Crystal  Symmetry  System  observed  Functional  Calculated width of the largest electronic gap close to EF [eV]  Calculated energy separation between the highest filled and lowest empty states [eV]
Sn₂SSe₃  P3m1  -  -  RS-DDH  1.233  1.233
In6GaP3As4  R3m  -  -  HSEsol  0.774  0.774
In₃AlPAs₃  Pm  Inᵢ⁰ center, 32-atom cell  -  r²SCAN+D3(BJ)  0.383  0.000
GaAlSeS  P3m1  -  -  HSE06+D3(BJ)  2.083  2.083
lanthanum cobalt carbide (LaCoC₂)  P4₁  -  -  HSE06  0.392  0.392
ceria (CeO₂)  Fm3̄m  Ge_O center, 12.5% Ge  undoped CeO2 (cubic, Fm-3m): band gap 3.2 eV  HSE06  2.349  1.067
AgIn3As2Se2  P-4m2  S substituting for As, 1 in 8  -  HSE06  0.285  0.000
Ga₄Al₃P₂As₅  R3m  Si_Ga center (site 3 of 4), 1 in 12  -  HSE06  1.659  0.000
cubic antiperovskite Ca₃GeO  Pm3̄m  As_O center, 1 in 7  Ca3GeO (Imma): optical gap 0.8 eV (from a Tauc plot for a direct gap, at room temperature, by diffuse reflectance, on a pressed powder)  HSE06  0.356  0.000
lanthanum yttrium scandium oxide (La₃YSc₂O₉)  Cm  -  -  r2SCAN  4.107  4.107
MgCu2SiS2Se2  C2  neutral Mg interstitial, 32-atom cell  -  r2SCAN  1.000  1.000
InGaAl2O6  R-3  neutral Al interstitial, 40-atom cell  -  HSE06  3.164  0.000
Si2C3  Cm  neutral C vacancy (site 3 of 6), 50-atom cell  -  HSE12  0.695  0.695
1T-TiS₂  P3̄m1  Au_Ti center, 1 in 9  undoped TiS2 (C6, P-3m1): optical gap 0.7 eV (298 K, Ti1+xS2, x near 0)  HSE06+D3(BJ)  0.433  0.000
GaAl3Sb4  Pm  neutral Ga vacancy, 32-atom cell  -  PBEsol  0.511  0.000
indium aluminum nitride (In₂AlN₃)  R3  Cuᵢ⁰ center, 24-atom cell  -  HSE06  1.354  0.000